Simulation summary

In experiments on AlAs (F-43m) at ambient pressure, the smallest direct gap is 3.13 eV. cubic AlAs (at 6 GPa) was studied in PBE0@PBE, where its calculated lowest direct band-gap energy E_dir equals 4.080 eV.
Within PBEsol, BaEu3Zn2 in P4mm is found to have a calculated bandgap energy of 0.00 eV.
Within LDA, CdSiBi2 in I-42d ([100] axis strained uniaxially by +1%) is found to have a softest optical mode frequency at q = 0 (negative if unstable) of 18.37 cm⁻¹.
Nb6C2ON3 in Cm (+2.4% biaxial strain in the (001) plane) was studied in SevenNet-l3i5 (machine-learned potential) (remark: without LO-TO splitting), where its highest phonon wavenumber at q = 0 (without LO–TO splitting) equals 663 cm⁻¹.
SrLi2Se2 in P-3m1 was studied in AM05, where its volume equals 22.9 A^3/atom.
Within SevenNet-0+D3(BJ) (machine-learned potential), HgCdS2 in I-42d ((100)-plane biaxial strain: +0.5%) is found to have an E_strain of 0.096 meV atom⁻¹ and an average in-plane normal stress (+ tensile, − compressive) of 0.120 GPa.
Cd3BeS2Se2 in R3m ((10-10)-plane biaxial strain: +0.5%) was studied in r²SCAN (remark: doubtful), where its static k value equals 9.8.
In4PAsSb2 in R3m (at 1.5 GPa) was studied in r2SCANh+SOC, where its volume equals 29.9 A^3/atom.
NbIrNiZn in I-4m2 was studied in r²SCAN, where its volume equals 13.9 A^3/atom.
TiAs2O6F2 in P-3 was studied in MS1, where its calculated bandgap energy equals 3.81 eV.
Within PBEsol, SrSbAsO6 in P312 (remark: without LO-TO splitting) is found to have a highest phonon wavenumber at q = 0 (without LO–TO splitting) of 685 cm⁻¹.
In experiments on NiB (Cmcm), the volume is 8.02 Å³/atom (diffraction). Within LDA, NiB in Cmcm is found to have a volume of 7.7 A^3/atom.
CaKBr3 in Cmcm ((001)-plane biaxial strain: -2.25%) was studied in EV93, where its calculated bandgap energy equals 5.04 eV.
Within MACE-MPA-0 (machine-learned potential), CuIrSr2 in R3m (remark: without LO-TO splitting) is found to have a highest phonon wavenumber at q = 0 (without LO–TO splitting) of 195 cm⁻¹.
Within PBEsol, Ga2Zn5S8 in I-4m2 is found to have a ΔHf of -0.78 eV/atom.
Within MACE-MPA-0 (machine-learned potential), RePt3 in I4/mmm is found to have a Hill-averaged shear modulus GH of 132.4 GPa, an aggregate Young's modulus Y (VRH) of 349.6 GPa, a single-crystal elastic constant C11 of 461.3 GPa, a single-crystal elastic constant C12 of 238.6 GPa, a single-crystal elastic constant C13 of 262.1 GPa and a single-crystal elastic constant C33 of 471.6 GPa.
Within r²SCAN, Ag2B in Immm is found to have a volume of 14.6 A^3/atom.
AlAuTa2 in P4/mmm was studied in HSE06, where its ΔHf equals -0.21 eV/atom.
When unstrained InSb (F-43m) is measured, the thermal conductivity is 17.5 W/(m K) (polycrystal, 300 K, less the electrons' part), the thermal conductivity is 0.165 W/(cm K) (298 K) and the thermal conductivity is 0.18 W/(cm K) (300 K). wurtzite InSb in P63mc (-4.5% biaxial strain in the (0001) plane) was studied in PBEsol, where its softest optical mode frequency at q = 0 (negative if unstable) equals 24.47 cm⁻¹, its isotropic average of the lattice thermal conductivity tensor at room temperature equals 6.428 W m⁻¹ K⁻¹, its lattice thermal conductivity perpendicular to the c axis at room temperature equals 5.665 W m⁻¹ K⁻¹, its phonon thermal conductivity along the c-axis at room temperature equals 7.954 W m⁻¹ K⁻¹ and its orientation-averaged phonon thermal conductivity at room temperature for isotopically pure material equals 6.446 W m⁻¹ K⁻¹.
Within PBEsol, NaCdPO4 in I-4 is found to have an electron effective mass of 0.53 m₀.
Au3Zn in P4/mmm was studied in r²SCAN (remark: without LO-TO splitting), where its highest phonon wavenumber at q = 0 (without LO–TO splitting) equals 168 cm⁻¹.
Within AM05, AuBa2Si in R3m is found to have a volume of 37.7 A^3/atom.
Sr3CdIn6O12Te in R3m was studied in r2SCAN+D3(BJ)-ATM (remark: doubtful: it includes the strain energy of another functional's geometry), where its ΔHf equals -1.86 eV/atom.
Within PBEsol, K4IClBr2 in I-4 (biaxially strained by +2.25% in the (001) plane, cell otherwise fixed) is found to have a calculated lowest direct band-gap energy E_dir of 3.933 eV.